Computed values

ordered ZnS$_{0.8}$Se$_{0.2}$ (R3m) / PBEsol / calculated widest DOS gap near the Fermi level E$_F$ 1.554 eV / calculated occupied-unoccupied gap 1.554 eV
Sn$_3$SSe$_5$ (P3m1), neutral S monovacancy, supercell size: 36 atoms / LDA / calculated widest DOS gap near the Fermi level E$_F$ 0.263 eV / calculated occupied-unoccupied gap 0.263 eV [experimental value: undoped Sn3SSe5 (alloy, P-3m1): optical gap = 1.41 eV (300 K, piezoreflectance)]
GaAl5P6 (P1), neutral Ga-on-Al antisite (site 3 of 5), 48-atom cell / PBE+D4 / calculated widest DOS gap near the Fermi level E$_F$ 1.629 eV / calculated occupied-unoccupied gap 1.629 eV
ordered Mg$_{0.25}$Cd$_{0.5}$Zn$_{0.25}$S (P3m1) / PBE+D3(BJ) / calculated widest DOS gap near the Fermi level E$_F$ 1.524 eV / calculated occupied-unoccupied gap 1.524 eV